First-principles data

half-Heusler ScPdSb in F-43m by PBE (remark: doubtful: the gap is so narrow that the bands may be inverted) -> harmonic mean of the directional hole effective masses 0.303 m0
Sb2Se3 in Pnma, sheet, 3 layers by PBE+D3 -> calculated energy gap 0.68 eV; vs measured: bulk Sb2Se3 (Pnma): band gap = 1.2 eV (300 K)
α-NaS by PBE -> ΔH_f -0.83 eV per atom; vs measured: formation enthalpy = -412.1 kJ/mol for Na2S2
hexagonal tantalum molybdenum selenide TaMoSe₄ in P6̄m2, W substitutional on Ta (WTa), 1 out of 4 by PBE+D3(BJ) -> cell parameter a 3.334 angstrom, unit-cell parameter c 12.63 angstrom, avg. dopant–NN distance (6 neighbors) 2.545 angstrom, per-atom volume change ΔV/V_0 -1.216 %
orthorhombic zirconium platinum silicide ZrPtSi in Pnma, (0 0 1) facet, thickness t = 3.8 Å by r2SCAN (remark: doubtful: it includes the strain energy of another functional's geometry) -> surface energy γ 2.18 J/m²
Y2S3 in Pbcn by MACE-MPA-0 (machine-learned potential) -> ΔH_f -2.05 eV per atom; vs measured: Y2S3 (P21/m): formation enthalpy = -1180 kJ/mol (298 K)
hexagonal strontium aluminum gallium nitride Sr₆AlGaN₆ in P6̄, Si substitutional on N (SiN) (next to 1 Ga), 1 out of 12 by r²SCAN+D3(BJ)-ATM -> total spin moment per cell 1 μ_B, largest local spin magnetic moment μ_spin 0.198 μ_B
3C-GaP, (1 1 0) facet, thickness t = 11.7 Å by revPBE -> ionisation energy 5.29 eV; vs measured: ionisation energy = 6.01 eV ((110) face)
rhombohedral lithium tantalum oxide LiTaO₃ in R3̄c by LDA -> ΔH_f -3.01 eV per atom; vs measured: LiTaO3 (rhombohedral, R3c): formation enthalpy = -1416 kJ/mol (powder, 298 K, oxide melt solution calorimetry with thermochemical cycle)
W4S3O5, neutral S vacancy (site 1 of 2) in a sheet, 36-atom cell by LDA (remark: doubtful) -> ionisation energy 5.48 eV
orthorhombic iridium molybdenum oxide IrMoO₅ in Amm2, (0 1 0) facet, thickness t = 3.9 Å by r2SCAN -> DOS within ~0.2 eV of E_F 0.238 states/eV per atom
trigonal hafnium tantalum carbide Hf₂TaC₃ in P3̄m1, (101̄0) facet, thickness t = 5.6 Å by r2SCAN -> DOS within ~0.2 eV of E_F 0.302 states/eV per atom
trigonal ordered In₀.₅Al₀.₅N in P3m1, neutral Al monovacancy (VAl), supercell of 36 atoms by PBEsol (remark: doubtful: the moment doesn't fit the electron count, so bands are partly filled on this k-mesh) -> total spin moment per cell 2.823 μ_B, largest local spin magnetic moment μ_spin 0.411 μ_B
orthorhombic BN in Fmm2, freestanding sheet, 2-layer slab by LDA -> calculated minimum vertical band gap 4.212 eV; vs measured: BN (hexagonal layered, P63/mmc): smallest direct gap = 6.36 eV (film, 300 K, photocurrent excitation spectroscopy)
tetragonal lanthanum platinum germanide LaPtGe in I4₁md by r2SCAN -> calculated energy gap 0.00 eV; vs measured: band gap = 0 eV (tI12 (LaPtSi type), a metal, no gap)
cubic SrF₂, (1 1 0) facet, thickness t = 12.2 Å by HSE06@PBE -> ionisation energy 8.26 eV; vs measured: SrF2 (Fm-3m): ionisation energy = 10.96 eV (printed as work function, counted from valence band top)
vulcanite CuTe in Pmmn by MACE-MPA-0 (machine-learned potential) (remark: doubtful: it includes the strain energy of another functional's geometry) -> ΔH_f -0.08 eV per atom; vs measured: formation enthalpy = -23.19 kJ/mol (powder, 298 K, high-speed emf)
In2GaAs3 in Cc, (010) surface, 19.0 Å film by vdW-DF-C09 -> electron affinity 4.36 eV
gallium telluride GaTe, freestanding sheet by PBEsol -> electron affinity 3.54 eV
tetragonal Hf₂CN in P4/mmm by PBEsol -> DOS within ~0.2 eV of E_F 0.216 states/eV per atom, average v_F 9.067 10⁵ m/s
trigonal ZrMoCN in P3m1 by PET-OMat-S (machine-learned potential) -> min. optical phonon freq. at Γ (imag. as negative) 152.4 cm^-1
fcc Cu, (1 1 0) facet, thickness t = 5.0 Å by PBEsol -> surface energy γ 1.95 J/m²; vs measured: Cu (Fm-3m): mean surface energy = 1.73 J/m² (at high temperature, in vacuum or inert gas, zero creep)
Ta3NbO10 in Pm, F substituting for O (site 8 of 10), 10% F by vdW-DF-cx (remark: doubtful) -> total spin moment per cell 0.428 μ_B, largest local spin magnetic moment μ_spin 0.320 μ_B
trigonal MnCoNi intermetallic in P3m1, (112̄0) facet, thickness t = 3.6 Å by PBEsol -> nearest-neighbor distance averaged over all atoms 2.360 angstrom, z_max − z_min of the slab's atomic positions 3.054 angstrom, shortest nearest-neighbor distance 2.225 angstrom
trigonal barium strontium mercury arsenide BaSrHgAs₂ in P3m1, (112̄0) facet, thickness t = 6.9 Å by PBEsol -> ionisation energy 3.94 eV
baddeleyite (ZrO₂), (0 0 1) facet, thickness t = 5.3 Å by PBE0@PBE -> electron affinity 2.08 eV; vs measured: ZrO2 (phase not stated): electron affinity = 2.4 eV
CoAl intermetallic, thin (110)-oriented layer, roughly 8 Å in thickness, outermost Al sites occupied by Ti by PBE -> electron work function 4.48 eV
tetragonal AuTl₂ intermetallic in I4/mcm, (1 0 1) facet, thickness t = 6.7 Å by r2SCAN (remark: doubtful: it includes the strain energy of another functional's geometry) -> surface energy γ 0.36 J/m²
orthorhombic CoPd intermetallic in Pmmn, (1 0 0) facet, thickness t = 6.6 Å by MEAM (force field) -> surface energy γ 2.03 J/m²
trigonal tantalum niobium nitride TaNbN in P31m, As substitutional on N (AsN) (site 1 of 2), 1 out of 9 by r2SCAN -> ΔE_sub 5.20 eV
cubic Y₄ZnP₄O in P4̄3m by PBEsol -> cell parameter a 5.844 angstrom
cubic lead germanide PbGe in F4̄3m, (1 1 0) facet, thickness t = 13.7 Å by PBE -> surface energy γ 0.51 J/m²